Computed values

crystal & space group & case & theory & remark & result & measured \\
\hline
Co₅FeZr₆(010) surface & No. 65 & 6.7 Å film & HISS & doubtful & work function Φ 3.91 eV & - \\
ordered Sc₀.₅Ga₀.₅N(101̄0) surface & No. 166 & 4.5 Å film & HSE & - & calculated smallest direct gap 0.799 eV & - \\
Bi₂RuNaO₆ & No. 146 & S_O (3-fold site), 1 in 18 & GGA-PBEsol & - & energy of substitution 2.32 eV & - \\
HfSe₃ & No. 11 & Cu_Hf, 1 in 8 & rVV10 & - & energy of substitution 4.78 eV & - \\
Ga₅AuTi₆ & No. 71 & - & GGA-PBEsol & - & average volume per atom 15.3 Å^3/atom & - \\
Cd2ZnTe3 & C2 & - & r²SCAN & - & electron effective mass m* 0.10 m₀ & - \\
NbTi₂C(110) surface & No. 12 & 10.3 Å film & HISS & - & work function Φ 3.13 eV & - \\
Ga₂BaO₄ & No. 40 & v_Ga⁰, 42-atom cell & r²SCAN & - & net spin magnetisation per cell 1 μ_B; largest on-site spin moment 0.524 μ_B & - \\
InAu₆Cr & No. 123 & - & optB88-vdW & not the ground state & density of states N(E) averaged over approximately E_F ± 0.4 eV 0.394 states/eV per atom; spin polarisation near the Fermi level 5.30 %; largest on-site spin moment 3.773 μ_B & - \\
wurtzite BeO & P63mc & Ru substituting for Be, 5.56% Ru & HLE17 & - & calculated largest spacing between adjacent energy levels near the Fermi level 2.119 eV; calculated HOMO-LUMO energy gap ΔE_HL 0.000 eV & undoped BeO (wurtzite, P63mc): band gap = 10.6 eV \\
SrBiO2Cl & P21/m & (010) surface, 8.4 Å film & HSE & - & ⟨d_NN⟩ 2.313 Å; film thickness measured between the outermost atomic centers 6.409 Å; minimum interatomic distance 2.025 Å & - \\
AlAgBaH₆ & No. 216 & Alᵢ⁰, 36-atom cell & r²SCAN & - & density of states N(E) averaged over approximately E_F ± 0.4 eV 0.070 states/eV per atom & - \\
ZnC₄H₄O₄ & No. 5 & N_C (3-fold site), 1 in 16 & PET-OMat-S+D3(BJ) (machine-learned potential) & - & energy of substitution 3.52 eV & - \\
MgCdZnSe3 & P3m1 & Ga substituting for Zn (site 2 of 2), 1 in 6 & GGA-PBEsol & doubtful & net spin magnetisation per cell 0.108 μ_B; largest on-site spin moment 0.023 μ_B & - \\
SnNbTi₂(110) surface & No. 40 & 8.5 Å film & r²SCAN & - & ⟨d_NN⟩ 2.682 Å; film thickness measured between the outermost atomic centers 7.043 Å; minimum interatomic distance 2.595 Å & - \\
GaIr₅Mg₂B₂ & No. 127 & - & OFR2 & - & density of states N(E) averaged over approximately E_F ± 0.4 eV 0.291 states/eV per atom & - \\
ZnNi₃Ta₂(101̄0) surface & No. 194 & 4.2 Å film & HSE & doubtful: it includes the strain energy of another functional's geometry & E_surf 2.51 J/m² & - \\
Al₃PAs₂(101̄0) surface & No. 186 & 3.4 Å film & GGA-PBEsol & - & ionization potential (IP) 5.65 eV & - \\
Cu₂NiSi(100) surface & No. 119 & 9.0 Å film & GGA-PBEsol & - & density of states N(E) averaged over approximately E_F ± 0.2 eV 0.451 states/eV per atom & - \\
Sr₂AsCl & No. 166 & - & GGA-PBEsol & without LO-TO splitting & highest-frequency Γ mode without LO–TO splitting 165 cm^-1 & - \\
CdS(112̄0) surface & No. 160 & 4.1 Å film & LDA & - & ionization potential (IP) 6.31 eV & CdS (P63mc): ionisation energy = 7.21 eV \\
Al₃Ni₂Sc & No. 194 & v_Al⁰ (4-fold site), 48-atom cell & r²SCAN & - & density of states N(E) averaged over approximately E_F ± 0.4 eV 0.378 states/eV per atom & - \\
CaLa2In & P4/mmm & neutral La-on-In antisite, 32-atom cell, from the pure elements & r²SCAN & - & formation energy E_f 2.49 eV & - \\
InNi₂U & No. 225 & - & GGA-PBEsol & - & unit-cell parameter a 6.380 Å; density 12.03 g/cm3; ⟨d_NN⟩ 2.763 Å; minimum interatomic distance 2.763 Å & - \\
Al₃CuY₂ & No. 156 & - & r²SCAN & - & density of states N(E) averaged over approximately E_F ± 0.4 eV 0.432 states/eV per atom & - \\
RbAg3Se2 & C2/m & - & r²SCAN & - & average volume per atom 25.1 Å^3/atom & volume = 24.75 Å³/atom (diffraction) \\
ScGaAl8N10 & Cm & - & BEEF-vdW & - & mixing energy relative to GaAl₄N₅ and ScAl₄N₅ in the Imm2 structure 3.195 meV atom⁻¹ & - \\
HfCuP₂(101) surface & No. 129 & 9.9 Å film & HSE & - & calculated band gap E_g 0.00 eV & - \\
PdNb & - & thin (101)-oriented layer, about 9 Å thick ({111} on the underlying cubic axes), with Ta for the outermost Nb & LDA & - & density of states N(E) averaged over approximately E_F ± 0.2 eV 0.912 states/eV per atom & - \\
InGa3P4 & Amm2 & Cd substituting for In, 1 in 4 & PET-OMat-S (machine-learned potential) & - & energy of substitution 0.70 eV & - \\
Nb₂TaTiC₃ & No. 160 & v_Ti⁰, 28-atom cell, from the pure elements & r²SCAN+D3(BJ) & - & formation energy E_f 6.92 eV & - \\
Au₄Fe & No. 139 & - & r²SCAN & - & density of states N(E) averaged over approximately E_F ± 0.2 eV 0.434 states/eV per atom; spin polarisation near the Fermi level -35.59 %; largest on-site spin moment 3.292 μ_B & - \\